DFT results

When cubic barium dichloride is calculated with HSE06, the calculated band gap is 6.9 eV.

We ran PBEsol0 on a (010) slab of In2GaAlSb4 (indium gallium aluminum antimonide) in #8 (9.1 Å thin film) and found that its calculated band gap is 1.9 eV.

We ran PBE0@PBE on Sn2GeSi3N8 in Pm and found that its calculated band gap is 3.8 eV.

We ran GGA-PBE on a (100) slab of Sc4YN5 (scandium yttrium nitride) in #12 (9.4 Å thin film) and found that its calculated band gap is 0.7 eV.

We ran PBE+D3(BJ) on a 2D form of rhombohedral tungsten(IV) sulfide (4-layer stack) and found that its calculated band gap is 1.0 eV. In the lab, WS2 (R3m) shows an optical gap of 2.02 eV (film, 1 layer, photoluminescence band centre).

When a sheet of SnGeS2 in Pmc21 (2 layers) is calculated with HSE06@PBE, the calculated band gap is 1.6 eV.

When GeSiO4 in P21 is calculated with PBE0@PBE, the calculated band gap is 7.2 eV.

When antiperovskite Sc3AlC in Pm-3m is calculated with optB88-vdW, the calculated band gap is 0.0 eV.

We ran GGA-PBE on the (110) surface of ScTaO4 in I41md (4.8 Å film) and found that its calculated band gap is 4.4 eV.

We ran HSE03 on titanium diphosphate in #4 and found that its calculated band gap is 4.2 eV.

When InGaSSe in R3m is calculated with HSE06, the calculated band gap is 1.3 eV.

We ran optB88-vdW on InGaPAs in #8 (remark: doubtful: so small a gap may close between the k-points) and found that its calculated band gap is 0.0 eV.

We ran revPBE on a (001) slab of Li4RhH4 (lithium rhodium hydride) in #87 (4.0 Å thin film) and found that its calculated band gap is 0.0 eV.

When a (001) surface slab of Co-Pt-Ni compound CoPtNi (thickness ≈ 13 Å, indexed as {0001} in the underlying hexagonal cell, Pd substituted for the outermost Pt) is calculated with WC, the calculated band gap is 0.0 eV.

When a 2D form of β-H2CdO2 (4-layer stack) is calculated with PBE+D3(BJ), the calculated band gap is 1.8 eV. As measured, H2CdO2 (P-3m1) has a band gap of 4.45 eV (nanostructure, 40 nm, optical absorption).

When rock-salt InN in Fm-3m is calculated with HSE06, the calculated band gap is 0.7 eV. In experiments on InN (P63mc), the band gap is 0.7 eV (300 K, direct).

We ran HSE06 on monoclinic lanthanum orthoniobate and found that its calculated band gap is 5.2 eV. In the lab, it shows a band gap of 4.35 eV (monoclinic fergusonite, powder, UV-vis diffuse reflectance).

When the (001) surface of MgCuAl2 in Cmcm (7.0 Å film) is calculated with rev-vdW-DF2, the calculated band gap is 0.0 eV.

When ZrGe2SiO8 in #6 is calculated with GLLB-SC, the calculated band gap is 3.8 eV.

We ran LDA on BiSbSTe2 in #12 and found that its calculated band gap is 0.3 eV.

We ran HSE03 on ZrSnS4 in P2/m and found that its calculated band gap is 0.3 eV.

When layered hexagonal aluminium nitride in #194 is calculated with SCAN, the calculated band gap is 3.8 eV. Experiment gives AlN (hexagonal, P63mc) a band gap of 6.28 eV (0 K).

We ran LDA on tantalum(V) oxide in #59 and found that its calculated band gap is 2.1 eV. In the lab, Ta2O5 (phase not stated) shows a band gap of 4.0 eV (approximate).

When the (100) surface of Os4Cd3Si3 in C2/m (21.0 Å film) is calculated with r²SCAN, the calculated band gap is 0.0 eV.